Computed values

NiSiO3 [C2/c, No. 15], (001) face, 7.3 Å thick film
functional: DFT-HSE06
remark: doubtful: the cells may differ in a second way, such as a distortion that only some of them made, so their differences needn't come from the stated change
calculated band gap: 3.48 eV

CaSb2F12 [C2, No. 5]
functional: r²SCAN+D3(BJ)
calculated band gap: 5.78 eV

Zn2Rh3Zr [P-3m1, No. 164], (10-10) face, 11.3 Å thick film
functional: r²SCAN+SOC
calculated band gap: 0.00 eV

TiTe2 [P63mc, No. 186], sheet, 1-layer-thick film
functional: TM
calculated band gap: 0.00 eV
measured: bulk TiTe2 (P-3m1): band gap 0 eV (metallic, no gap)

GaInPAs [Pmm2, No. 25], (010) face, 10.2 Å thick film
functional: HISS
calculated band gap: 1.46 eV

PdSr2O4 [Pbam, No. 55]
functional: DFT-HSE06
calculated band gap: 2.27 eV

Hf2CSi [P63/mmc, No. 194], (11-20) face, 4.9 Å thick film
functional: HISS
calculated band gap: 0.00 eV

HfKO3 [C2/c, No. 15], (001) face, 8.3 Å thick film
functional: DFT-HSE06
calculated band gap: 4.54 eV

Nb3ZrCN3 [P3m1, No. 156], (11-20) face, 4.6 Å thick film
functional: DFT-r2SCAN
calculated band gap: 0.00 eV

Rh2V [Pnma, No. 62]
functional: DFT-HSE06
calculated band gap: 0.00 eV

TlCsTe [P3m1, No. 156], (11-20) face, 14.9 Å thick film
functional: HISS+SOC
calculated band gap: 1.41 eV

MoPt2Ag [P4/mmm], (110) surface, 3.9 Å film
functional: WC
calculated band gap: 0.00 eV